Calculated properties

monoclinic Hf1 N3 Nb1 Ti1 [C2] / LDA / electronic density of states near the Fermi level (within about 0.4 eV): 0.374 states/eV per atom
trigonal ordered Cd0.5Hg0.5Se0.5Te0.5 [P3m1] / LDA / a-axis length: 4.419 Å / c lattice constant: 7.232 Å
rhombohedral Sb3 Sc1 Se1 Te2 [R3m], (11-20) surface, 8.3 Å thick film / r²SCAN+D3(BJ)-ATM / electron affinity: 4.20 eV
Si7C [Cm], neutral Si vacancy (site 3 of 7), 32-atom cell, C-rich / PET-OMat-S (machine-learned potential) / formation energy: 2.68 eV
orthorhombic C1 Hf1 N1 Zr1 [Pmn2_1], (100) surface, 9.7 Å thick film / PBE / electronic density of states near the Fermi level (within about 0.2 eV): 0.456 states/eV per atom
Ga5P4As [Cm], Sn substituting for Ga (site 2 of 5), 1 in 15 / PBEsol / calculated largest gap near E_F: 1.232 eV / calculated electronic gap between occupied and empty levels: 0.000 eV; vs experiment: undoped GaP0.8As0.2 (alloy, F-43m): band gap = 2.06 eV (polycrystal, indirect, photovoltaic and luminescence)
Ga1 In5 Te6, two-dimensional (2D) nanosheet / PET-OMat-S+D3(BJ) (machine-learned potential) / E_f: -0.21 eV/atom
trigonal Hf1 S1 Se1 [P3m1], two-dimensional (2D) nanosheet, 2 ML / HSE06 (remark: doubtful) / electron affinity: 4.82 eV
monoclinic ordered SnPbPBr0.5Cl0.5 [P2/m] / PBE0 (remark: doubtful: it includes the strain energy of another functional's geometry) / energy of mixing ΔE_mix (reference states: SnPbPBr and SnPbPCl, both in space group P2/m): -2.118 meV/atom
Mn2AlB2 MAB phase, point defect Fe_Mn, 1 in every 10 substituted / PBEsol / a-axis length: 2.871 Å / cell parameter along the b axis: 11.00 Å / c lattice constant: 2.806 Å / doped-site bond distance d_avg, averaged over the 6 nearest neighbours: 2.117 Å / atomic volume change ΔΩ/Ω_0: 0.341 %
FeCo6 [R-3] / PBEsol / a-axis length: 6.501 Å / c lattice constant: 6.022 Å / volumetric mass density: 9.254 g/cc / avg. NN distance r_NN: 2.435 Å / avg. distance from Fe to its 12 NNs: 2.466 Å
monoclinic ordered Sc0.5Ga0.25Al0.25N [Cm] / LDA / m_e*: 0.38 m_e
chalcopyrite CuGaSe2, (110) surface, 8.0 Å thick film / PBE+U / specific surface energy: 0.34 J/m2
NbMoS2Se2 [P-6m2], Bi substituting for Mo, 1 in 4 / r²SCAN+rVV10 (remark: doubtful) / electronic density of states near the Fermi level (within about 0.4 eV): 0.572 states/eV per atom
orthorhombic ordered Sn0.5Ge0.25Si0.25O2 [Cmmm], point defect H_i⁰, supercell of 24 atoms / PBEsol / calculated largest gap near E_F: 1.502 eV / calculated electronic gap between occupied and empty levels: 0.000 eV
trigonal Te [P3_121] / PBEsol / a-axis length: 4.320 Å / c lattice constant: 5.953 Å / volumetric mass density: 6.607 g/cc / avg. NN distance r_NN: 2.910 Å / shortest interatomic distance: 2.910 Å; vs experiment: a = 4.45, c = 5.93 Å (298 K), density = 6.24 g/cm³ (hexagonal (trigonal symmetry), 298 K)
tetragonal Ag1 Ba1 Ni1 P2 [I-4m2] / MACE-MPA-0 (machine-learned potential) (remark: doubtful: it relaxed to a cell whose proportions differ from the given one's by over 8%) / cell volume per atom: 21.0 A^3/atom
monoclinic Be3 S1 Se2 Te1 Zn1 [Cm] / PBEsol+D3(BJ)+U / hole conductivity effective mass (directional harmonic mean): 0.347 m_e / energy of mixing ΔE_mix (reference states: Be3ZnSSe3 and Be3ZnSTe3, both in space group R3m): 20.75 meV/atom
BaInBO3F2 [P-62c], neutral In vacancy, 48-atom cell, from the pure elements / PBEsol / formation energy: 8.32 eV
Zr2Sn3S5Se5 [P3m1] / PBE+D3(BJ) / a-axis length: 3.725 Å / c lattice constant: 29.48 Å / volumetric mass density: 5.125 g/cc / avg. NN distance r_NN: 2.627 Å / avg. distance from Zr to its 6 NNs: 2.601 Å
rock-salt HfN [Fm-3m], (110) surface, 4.8 Å film / PBE / work function φ: 3.71 eV; vs experiment: HfN (Fm-3m): work function = 3.7 eV
trigonal Bi1 C2 V1 [P3m1] / PBE+D3(BJ) / E_f: 0.84 eV/atom
tetragonal Al1 Ga1 N3 Sc1 [I4mm] / HSE03 / calculated smallest valence-to-conduction band gap at the same k-point: 1.737 eV
SnCuO2 [P4mm], sheet, 3 layers / PBE+D3(BJ) / cleaving energy: 0.39 J/m2
rhombohedral Fe2 Ni3 [R-3m] / r²SCAN / electronic density of states near the Fermi level (within about 0.4 eV): 0.935 states/eV per atom / spin polarization ratio near the Fermi energy: -70.12 % / max. atomic spin moment m_s: 2.838 Bohr magnetons
wurtzite CdSe / PBEsol / a-axis length: 4.308 Å / c lattice constant: 7.030 Å / volumetric mass density: 5.626 g/cc / avg. NN distance r_NN: 2.636 Å / avg. distance from Se to its 4 NNs: 2.637 Å; vs experiment: a = 4.3 Å (hexagonal, point group 6mm, single crystal), density = 5.673 g/cm³ (cadmoselite, hexagonal, 298 K, X-ray cell volume)
RbPb2AsBr2 [P-6m2] / r²SCAN+rVV10 / bulk modulus: 32 GPa
trigonal Ba1 Ga2 H2 [P-3m1], point defect C_H, 1 in every 12 substituted / PBE (remark: doubtful) / electronic density of states near the Fermi level (within about 0.4 eV): 0.193 states/eV per atom
orthorhombic Nb1 P1 S1 [Immm], (001) surface, 18.0 Å thick film / LDA / calculated energy gap: 0.00 eV; vs experiment: bulk Nb1 P1 S1 (Immm): band gap = 0 eV (a metal, no gap)
Si7C3Ge4 [Imm2] / PET-OMAD-S (machine-learned potential) / Hill shear modulus: 62.15 GPa / Hill-averaged Young's modulus: 158.6 GPa / Poisson's ratio (Voigt–Reuss–Hill average): 0.276 / H_V (empirical estimate): 9.384 GPa
L12 Cu3Ag [Pm-3m] / PBEsol / cell volume per atom: 12.7 A^3/atom
rhombohedral Ga1 In1 O4 Zn1 [R3m], point defect N_O (next to 1 Ga and 3 In), 1 in every 16 substituted / HSE06 / calculated largest gap near E_F: 1.836 eV / calculated electronic gap between occupied and empty levels: 0.000 eV / cell spin magnetic moment: 1 Bohr magnetons / max. atomic spin moment m_s: 0.562 Bohr magnetons; vs experiment: undoped Ga1 In1 O4 Zn1 (R-3m): band gap = 3.27 eV (powder, optical gap)